First-principles data

| compound | space group | case | theory | result | experiment |
|---|---|---|---|---|---|
| dry ice (CO2) | - | +1.5% axial strain in the [110] direction | HSE06+D3 | V/N 15 Å³ per atom | unstrained CO2 (Pa-3): volume 14.82 Å³/atom (150 K, diffraction) |
| intermetallic Zr3Ru2Pt | P4/mmm, no. 123 | +1% (001) biaxial strain | PET-OMat-S (machine-learned potential) | elastic strain energy 2.048 meV atom⁻¹; average of the two in-plane principal stresses (tension taken as positive) 1.745 GPa | - |